How well do first-principles methods describe Sn3(BF4)F5 (P21/c)?

### Volume
| source | value | notes |
|---|---|---|
| r2SCAN+rVV10 | 15.06 Å³/atom | calculated |
| measured | 16.17 Å³/atom | diffraction |